Calculated properties

Task: estimate the GGA-PBEsol result for AlTaRuCo5 (Pmm2).
Answer: E_form -0.2 eV/atom

Measurements on NiAl (Pm-3m) find a volume of 11.96 Å³/atom (diffraction).
Q: What does rSCAN give for B2 nickel monoaluminide (#221)?
A: The volume is 12 A^3/atom.

Q: What does r²SCAN give for YAl4N5 (#139)?
A: The crystal density is 4.463 g/cm3, the nearest-neighbor distance averaged over all atoms is 1.970 Å, the a-axis length is 3.092 Å, the c-axis length is 20.77 Å and the Al-site bond length averaged over the 6 nearest neighbours is 2.129 Å.

Q: What does HSEsol give for AuScSeTe (#156) (2 GPa)?
A: The calculated direct band gap is 0.633 eV.

Q: What does GGA-PBEsol give for TiTaAl4 (#38)?
A: The a-axis length is 3.969 Å, the lattice constant b is 3.898 Å, the c-axis length is 12.14 Å, the crystal density is 5.952 g/cm3, the nearest-neighbor distance averaged over all atoms is 2.708 Å and the minimum first-shell coordination distance d_min of Ta is 2.725 Å.

Task: estimate the HSE06@PBE result for C2Si (#156) ((0001) biaxial strain, ε = -1.2%).
Answer: calculated direct band gap 4.155 eV

Experiment gives Ga0.5In0.5As (alloy, F-43m) a band gap of 0.72 eV (polycrystal, 300 K, direct, n = 5e16 to 2.5e18 cm-3, photoconductivity).
Q: What does PW91 give for CuPt-ordered InGaAs2 ((0001) biaxial strain, ε = +4.5%) (remark: doubtful: the gap is so narrow that the bands may be crossed or inverted)?
A: The calculated direct band gap is 0.236 eV.

Task: estimate the MACE-MPA-0 (machine-learned potential) result for NaFeNb2O6 (#123).
Answer: volume 13 A^3/atom

Q: What does r²SCAN give for a 2D form of Hf2ZrS2Se4 (uniaxial strain of +2.25% in the sheet plane, transverse to the shortest primitive vector, no Poisson relaxation)?
A: The nearest-neighbor distance averaged over all atoms is 2.611 Å, the vertical distance between the top and bottom atoms is 3.117 Å, the minimum first-shell coordination distance d_min of S is 2.543 Å and the longest S–neighbour distance in the first coordination sphere is 2.585 Å.

Task: estimate the GGA-PBE result for Lu2ZnS4 (#227).
Answer: volume 23 A^3/atom

Task: estimate the GLLB-SC result for PbSi4C7 (P-6).
Answer: calculated direct band gap 1.032 eV

Task: estimate the MACE-MPA-0 (machine-learned potential) result for Pb2AlNbO6 (P4/mmm).
Answer: volume 13 A^3/atom

Task: estimate the PET-MAD-S 1.6 (machine-learned potential) result for InB2P3 (#156) (remark: without LO-TO splitting).
Answer: top zone-centre optical mode 808 cm^-1

Task: estimate the rev-vdW-DF2 result for Cu2SSe (#156).
Answer: volume 18 A^3/atom

Task: estimate the r²SCAN result for Pb2SeTe (#166) (+1% biaxial strain in (0001), no Poisson relaxation).
Answer: energy difference ΔE with respect to the unstrained lattice 1.982 meV/atom and half-trace of the in-plane stress tensor (compression negative) 1.003 GPa

Task: estimate the HSE06@PBE result for Al2InN3 (#36) (+3% biaxial strain in (001), no Poisson relaxation).
Answer: calculated bandgap energy 2.8 eV

Q: What does GGA-PBE give for Fe3Co2Cu7 (P-4m2) (at 16 GPa)?
A: The magnetic moment per atom is 0.9 μ_B/atom.

Q: What does DFT-LDA give for In2GeSiO7 (#8) (remark: doubtful: it includes the strain energy of another functional's geometry)?
A: The E_form is -2.2 eV/atom.

Q: What does DFT-LDA give for Ge2NbAsTe5 (#156) (remark: doubtful: it includes the strain energy of another functional's geometry)?
A: The E_form is -0.1 eV/atom.

Task: estimate the SevenNet-0 (machine-learned potential) result for LaYAl2O6 (#121) ((001) biaxial strain, ε = +3%).
Answer: energy difference ΔE with respect to the unstrained lattice 16.32 meV/atom and half-trace of the in-plane stress tensor (compression negative) 7.731 GPa

Q: What does GLLB-SC give for YAgSTe (Pmm2) (+2% biaxial strain in the (001) plane)?
A: The calculated direct band gap is 1.506 eV.

Task: estimate the HSE result for zinc-blende HfC (F-43m).
Answer: calculated bandgap energy 1.0 eV

In experiments on GeTe (R3m), the formation enthalpy is -7.8 kcal/mol (298 K).
Task: estimate the GGA-PBE result for β-germanium telluride.
Answer: E_form -0.1 eV/atom

Task: estimate the SevenNet-l3i5+D3(BJ) (machine-learned potential) result for Cu2ScGaO4 (#164).
Answer: bulk modulus B 155 GPa

Task: estimate the GGA-PBE result for Sr2PdZnSi6 (#8).
Answer: a-axis length 10.85 Å, lattice constant b 4.406 Å, c-axis length 8.716 Å, crystal density 4.478 g/cm3, nearest-neighbor distance averaged over all atoms 2.630 Å and interaxial angle β in the conventional cell 113.4 °

Q: What does WC give for AlGaB2As4 (#111)?
A: The hole conductivity effective mass (directional harmonic mean) is 0.196 m₀, the G_VRH is 62.96 GPa, the polycrystalline Young's modulus (Hill) is 155.2 GPa, the elastic constant C11 is 148.9 GPa and the elastic constant C12 is 67.23 GPa.

Q: What does HSE06@PBE give for Mg3ZnO4 (#65)?
A: The calculated bandgap energy is 5.3 eV.

Task: estimate the GGA-PBE result for Ca2HfSnO6 (#123) (remark: doubtful).
Answer: hole conductivity effective mass (directional harmonic mean) 1.366 m₀

Task: estimate the GGA-PBE result for GaSnP2 (#166) (7.5 GPa).
Answer: DOS near EF (about ±0.2 eV) 0.277 states/eV per atom and ⟨vF⟩ 10.02 10⁵ m/s

Q: What does PW91 give for RbLuSe2 (#166) ([11-20]–[1-100] shear strain: +4.5%)?
A: The energy difference ΔE with respect to the unstrained lattice is 5.059 meV/atom and the shearing stress is 1.210 GPa.

Task: estimate the MACE-MPA-0 (machine-learned potential) result for In2GaP3 (#156) ((0001) biaxial strain, ε = +2%).
Answer: energy difference ΔE with respect to the unstrained lattice 8.063 meV/atom and half-trace of the in-plane stress tensor (compression negative) 2.534 GPa

Task: estimate the AM05 result for Hf2Zr2N3 (#160) (-2.25% biaxial strain in (10-10), no Poisson relaxation).
Answer: DOS near EF (about ±0.2 eV) 0.559 states/eV per atom